C4H5LiO6 (P21): calculated and measured properties

Volume
- calculated, r2SCAN+rVV10: 9.11 Å³/atom
- expt.: 9.36 Å³/atom (120 K, diffraction)